Computed values

Crystal & Symmetry & Case & Functional & Remark & Result & measured \\
\hline
anti-CdI2-type dititanium oxide & - & vanadium substituting for Ti, 25% V & PBE+U & - & density of states within about 0.4 eV of the Fermi energy 0.588 states/eV per atom & - \\
monoclinic AlNbO4 & C2/m & (100) surface, 5.8 Å film & HSE06@PBE & - & CBM depth below vacuum 3.02 eV & - \\
cadmium metaarsenate (CdAs$_{2}$O$_{6}$) & P$\bar{3}$1m & - & PBEsol & - & calculated band gap 2.13 eV & - \\
MgZnO$_{2}$ & P3m1 & (11$\bar{2}$0) facet, 9.8 Å film & PBEsol+D3(BJ) & - & CBM depth below vacuum 3.45 eV & - \\
tin diselenide (SnSe$_{2}$) & Fd$\bar{3}$m & (001) facet, 11.1 Å film & PBEsol+D3(BJ) & - & calculated smallest valence-to-conduction band gap at the same k-point 0.211 eV & bulk SnSe2 (CdI2 type, P-3m1): smallest direct gap = 1.97 eV (single crystal, 77 K, allowed direct transitions, optical absorption edge) \\
CdZn$_{2}$S$_{2}$Se & Imm2 & (100) facet, 4.0 Å film & HSE06@PBE & - & CBM depth below vacuum 3.26 eV & - \\
cuprite (cuprous oxide) & - & (111) facet, 5.0 Å film & LDA & - & ionization energy 5.57 eV & ionisation energy = 5.54 eV (cuprite, simple cubic, (111) face, 300 K, photoemission with 6 eV laser light) \\
CuSn$_{4}$ & Ccce & - & PBE & doubtful: it includes the strain energy of another functional's geometry & heat of formation 0.04 eV per atom & - \\
Ni$_{2}$GeSi & P2$_{1}$/m & (010) facet, 8.4 Å film & PW91 & doubtful: it includes the strain energy of another functional's geometry & specific surface energy 1.59 J/m^2 & - \\
HfZrNbN$_{3}$ & P3m1 & (11$\bar{2}$0) facet, 7.9 Å film & r2SCAN & - & specific surface energy 2.65 J/m^2 & - \\
GaAlP$_{2}$ & P$\bar{4}$m2 & (100) facet, 5.8 Å film & LDA & - & specific surface energy 1.10 J/m^2 & - \\
ordered Al$_{0.5}$In$_{0.5}$GaO$_{3}$ & R3 & neutral In-on-Al antisite (In$_{Al}$), 40-atom cell & r2SCAN & - & mean radial displacement of the defect's first coordination shell (positive outward) 0.166 Å; largest displacement of a host atom 0.225 Å & - \\
silver (Ag) & - & (0001) thin film, about 7 Å thick, with Cu for the outermost Ag & LDA & doubtful & density of states within about 0.2 eV of the Fermi energy 0.366 states/eV per atom & - \\
TiTaCN & R3m & (11$\bar{2}$0) facet, 6.1 Å film & r2SCAN & - & density of states within about 0.2 eV of the Fermi energy 0.408 states/eV per atom & - \\
LaGd$_{3}$O$_{6}$ & Pm & N substituting for O (NO) (site 1 of 6), 1 in 18 & HSE06 & doubtful & calculated largest energy gap near the Fermi level 2.341 eV & - \\
tetragonal silver indium selenide & - & Mg substituting for Ag (MgAg), 1 in 8 & SevenNet-l3i5 (machine-learned potential) & - & energy of substitution -1.81 eV & - \\